Calculations on La3YS8 in P1 with r2SCAN (remark: without LO-TO splitting) yield a top zone-centre optical mode of 500 cm-1.

Calculations on TiZrSnS6 in Cm (+0.8% biaxial strain in the (001) plane) with MACE-MPA-0+D3(BJ) (machine-learned potential) (remark: without LO-TO splitting) yield a top zone-centre optical mode of 335 cm-1.

With PET-OMat-S+D3(BJ) (machine-learned potential), we obtain for HfSnS4 in P3m1 (remark: without LO-TO splitting) a top zone-centre optical mode of 357 cm-1.

Calculations on HfVWSi6 in Fmm2 with PET-MAD-S 1.6 (machine-learned potential) (remark: without LO-TO splitting) yield a top zone-centre optical mode of 406 cm-1.

With LDA, we obtain for GaIn4P2As3 in I-4m2 (remark: without LO-TO splitting) a top zone-centre optical mode of 327 cm-1.

Calculations on Na3PS4 in Pmn21 (on the lattice of Ag3PS4) with r2SCAN (remark: without LO-TO splitting) yield a top zone-centre optical mode of 589 cm-1. When unstrained Na3PS4 (P-421c) is measured, the highest zone-centre phonon is 570 cm⁻¹ (powder, 100 K, Raman).

With r2SCAN, we obtain for Sn2CN4 in Aea2 (+2.4% uniaxial strain along [001], other dimensions held) (remark: without LO-TO splitting) a top zone-centre optical mode of 2184 cm-1.

With PET-OMAD-S (machine-learned potential), we obtain for MoRh2Al3 in P4/mmm (remark: without LO-TO splitting) a top zone-centre optical mode of 393 cm-1.